First-principles data

MnCoNiAu6 (Cm) was studied in DFT (PBEsol), where its V/N equals 15.3 Å^3/atom. Within SOGGA, In2S3 (#11) is found to have a V/N of 22.8 Å^3/atom. Experiment gives In2S3 (R-3c) a volume of 21.83 Å³/atom (diffraction). SrAu3Al2 (P6/mmm) was studied in MS-PBEl, where its V/N equals 20.3 Å^3/atom. Within DFT (PBEsol), Ge2Si3C2 (#160) (under an applied pressure of 1.5 GPa) is found to have a V/N of 14.5 Å^3/atom. Within DFT (PBEsol), IrPt4Ag3 (#156) (+0.5% (0001) biaxial strain) is found to have a V/N of 15.5 Å^3/atom. CsInMo2O8 (#164) was studied in DFT (PBEsol), where its V/N equals 19.8 Å^3/atom. Within PET-OMat-S (machine-learned potential), Sr2TiRuO6 (#139) is found to have a V/N of 12.3 Å^3/atom. Within r2SCAN meta-GGA, Hg3Mg5S7Se (#156) (-2% (0001) biaxial strain) is found to have a V/N of 23.8 Å^3/atom.